Q: What does MACE-MPA-0 (machine-learned potential) give for hexagonal copper monoselenide?
A: The average volume per atom is 20.6 Å^3/atom.
Measurements on it find a volume of 19.31 Å³/atom (diffraction).

Task: estimate the GFN1-xTB (tight binding) result for Co3Ni5Si8 (cobalt nickel silicide) (Pm) (uniaxial strain ε = +2% along [001]).
Answer: average volume per atom 13.2 Å^3/atom

Task: estimate the DFT (LDA) result for KAlRu2O6 (potassium aluminum ruthenium oxide) (Imm2) (under biaxial strain of -1% in the (001) plane).
Answer: average volume per atom 10.3 Å^3/atom

Q: What does vdW-DF-C09 give for InSi2VO8 (I-4m2)?
A: The average volume per atom is 10.2 Å^3/atom.

Q: What does DFT-PBEsol give for the Pt-Cu-Al compound PtCuAl3 (I4mm)?
A: The average volume per atom is 14.2 Å^3/atom.

Task: estimate the rev-vdW-DF2 result for SnGeO2 (P4/nmm).
Answer: average volume per atom 16.0 Å^3/atom

Task: estimate the DFT-PBEsol result for the Fe-Pt-Ni compound Fe2PtNi9 (P4/mmm).
Answer: average volume per atom 11.0 Å^3/atom

Task: estimate the PET-OMAD-S+D3(BJ) (machine-learned potential) result for InGa2PAs2 (Imm2).
Answer: average volume per atom 22.9 Å^3/atom

Task: estimate the DFT-PBEsol result for SiGe (I212121).
Answer: average volume per atom 21.4 Å^3/atom

Q: What does PET-OMat-S (machine-learned potential) give for the Co-Fe-Ni compound CoFe2Ni (P4mm)?
A: The average volume per atom is 11.3 Å^3/atom.

Task: estimate the PET-OMat-S (machine-learned potential) result for CoNiCu2 (P4mm).
Answer: average volume per atom 11.3 Å^3/atom

Q: What does DFT (LDA) give for InGa3Te2Se2 (P3m1) (uniaxial strain ε = +2% along [0001])?
A: The average volume per atom is 27.9 Å^3/atom.

Q: What does DFT (LDA) give for the Fe-Pd-Pt compound Fe3Pd4Pt (I4/mmm)?
A: The average volume per atom is 13.3 Å^3/atom.

Task: estimate the DFT-PBE result for marcasite-type cobalt diantimonide.
Answer: average volume per atom 21.0 Å^3/atom

Task: estimate the PBEsol+D3(BJ) result for AlBNP (P-6m2) (pressurized to 1 GPa).
Answer: average volume per atom 13.8 Å^3/atom

Q: What does PET-OMat-S (machine-learned potential) give for HTaO3 (R3c)?
A: The average volume per atom is 9.1 Å^3/atom.

Task: estimate the PET-MAD-S 1.6 (machine-learned potential) result for the Ni-Cu-Al compound NiCu2Al (F-43m) (pressurized to 6 GPa).
Answer: average volume per atom 11.2 Å^3/atom

Q: What does PET-MAD-S 1.6 (machine-learned potential) give for titania (Pca21) (pressurized to 10 GPa)?
A: The average volume per atom is 9.0 Å^3/atom.
In experiments on TiO2 (P42/mnm) at ambient pressure, the volume is 10.38 Å³/atom (diffraction).

Task: estimate the PBE+D3(BJ) result for ZnPb3O4 (zinc lead oxide) (P4mm).
Answer: average volume per atom 18.4 Å^3/atom

Q: What does MACE-MPA-0 (machine-learned potential) give for Os2GaP (P21)?
A: The average volume per atom is 14.2 Å^3/atom.

Task: estimate the SevenNet-l3i5 (machine-learned potential) result for the Ag-In compound AgIn (Pm).
Answer: average volume per atom 21.6 Å^3/atom

Q: What does DFT-PBE give for ScInN2 (P-3m1)?
A: The average volume per atom is 12.3 Å^3/atom.

Q: What does PET-MAD-S 1.6 (machine-learned potential) give for beta-lithium metatitanate (C2/c)?
A: The average volume per atom is 8.8 Å^3/atom.
Experiment gives Li2TiO3 (C2/c) a volume of 8.86 Å³/atom (diffraction).

Q: What does MACE-MPA-0 (machine-learned potential) give for IrPtO4 (iridium platinum oxide) (Cmmm)?
A: The average volume per atom is 11.2 Å^3/atom.